AM05 run on Mn2NCl (P3m1, trigonal) finished: volume per atom = 12.5 Å^3/atom
PET-OMAD-S (machine-learned potential) run on BaHg2As2 (I4/mmm, tetragonal), uniaxial strain ε = -1.2% along [110] finished: volume per atom = 25.5 Å^3/atom
r²SCAN+D3(BJ)-ATM run on Mg2GaVP4 (I-4, tetragonal), biaxially strained by -1% in the (100) plane finished: volume per atom = 21.6 Å^3/atom
r²SCAN run on hexagonal close-packed Pt finished: volume per atom = 15.5 Å^3/atom [observed: Pt (Fm-3m): volume = 15.09 Å³/atom (diffraction)]